Computed values

## rhombohedral Sb (space group R-3m, rhombohedral)
SevenNet-l3i5 (machine-learned potential) results
lowest zone-centre optic mode frequency (negative when imaginary): 94.82 1/cm

## AgAl3 (space group Pm-3m)
EAM (force field) results
mean atomic volume: 17 Å3/atom

## θ-TaN (space group P-6m2, hexagonal)
PBEsol results
mean atomic volume: 11 Å3/atom
expt.: volume 10.78 Å³/atom (diffraction)

## rhombohedral TiLuSc2O6 (space group R32, rhombohedral)
SCAN results
net magnetic moment μ: 0.1 Bohr magnetons per atom

## hexagonal ReSSe (space group P-6m2, hexagonal)
rVV10 results
mean atomic volume: 20 Å3/atom

## tetragonal BaZnAsF (space group P4/nmm, tetragonal), on the lattice of BaZnPF
PBE results
hole effective mass m_h* harmonically averaged over directions: 0.388 m_0

## trigonal Ga6PAs5 (space group P3m1, trigonal), +1.2% biaxial strain in the (10-10) plane
GFN1-xTB (tight binding) results
mean atomic volume: 24 Å3/atom

## Co5Cu (space group P-6m2), -1.5% biaxial strain in the (0001) plane
PBE results
a-axis lattice constant: 2.459 Å
lattice parameter c: 12.35 Å
density: 9.192 g/cm^3
mean nearest-neighbour (NN) spacing: 2.449 Å
minimum first-shell distance around Co: 2.443 Å
longest Co–neighbour distance in the first coordination sphere: 2.579 Å

## orthorhombic Mo3NbN4 (space group Cmmm, orthorhombic)
PET-OMAD-S (machine-learned potential) results
enthalpy of formation: -0.5 eV/atom

## cubic SrRu2NbO6 (space group Fm-3m, cubic)
SevenNet-0 (machine-learned potential) results
bulk elastic modulus: 192 GPa

## BN (space group Fmm2), -2% uniaxial strain along [010]
PBE0 results
calculated bandgap: 5.3 eV
expt.: unstrained BN (hexagonal, P63/mmc): band gap 5.96 eV

## hexagonal K6MnO4 (space group P6_3mc, hexagonal), spins alternating (0001) planes
vdW-DF-C09 results
remark: doubtful: so small a gap may close between the k-points
calculated bandgap: 0.0 eV

## orthorhombic ZnGeCSe (space group I2_12_12_1, orthorhombic)
PBEsol results
mean atomic volume: 17 Å3/atom

## orthorhombic CuGaSeTe (space group I2_12_12_1, orthorhombic), +3% biaxial strain in the (001) plane, other dimensions held
PET-MAD-S 1.6 (machine-learned potential) results
lowest zone-centre optic mode frequency (negative when imaginary): 60.41 1/cm

## Ca2TiZrO6 (space group P4/mmm), at 8 GPa
PBEsol results
m_e*: 0.55 m_0

## rhombohedral PtAgIr3 (space group R3m, rhombohedral), on the lattice of PtAgCu3
LDA results
DOS within ~0.2 eV of E_F: 0.856 states/eV per atom